* monoclinic LaScTa2O8 in Cm, monoclinic: MACE-MPA-0 (machine-learned potential) (remark: without LO-TO splitting) top zone-centre optical mode 876 cm-1
* Sr<sub>2</sub>TiSnO<sub>6</sub> in P4/mmm: DFT-PBE (remark: without LO-TO splitting) top zone-centre optical mode 764 cm-1
* HfZrVN3 in Imm2: MACE-MPA-0 (machine-learned potential) (remark: without LO-TO splitting) top zone-centre optical mode 750 cm-1
* Nb<sub>2</sub>VRe in P2/m: DFT-PBEsol (remark: without LO-TO splitting) top zone-centre optical mode 284 cm-1
* TiCoAl<sub>2</sub> in Fm-3m: DFT-PBE (remark: without LO-TO splitting) top zone-centre optical mode 348 cm-1
* Ba<sub>2</sub>ZrSnO<sub>6</sub> in P4/mmm: SevenNet-l3i5 (machine-learned potential) (remark: without LO-TO splitting) top zone-centre optical mode 725 cm-1
* InGaN<sub>2</sub> in P3m1, +1.5% biaxial strain in the (10-10) plane, other dimensions held: GFN1-xTB (tight binding) (remark: without LO-TO splitting) top zone-centre optical mode 443 cm-1
* tetragonal barium titanium oxide, +0.5% biaxial strain in the (001) plane: DFT-PBEsol (remark: without LO-TO splitting) top zone-centre optical mode 515 cm-1; vs expt.: unstrained BaTiO3 (P4mm): highest zone-centre phonon = 515 cm⁻¹ (single crystal, Raman)